Simulation summary

AlB2-type TbB<sub>2</sub>
functional: revPBE+D3
volume: 12 Å3/atom
measured: volume = 12.20 Å³/atom (diffraction)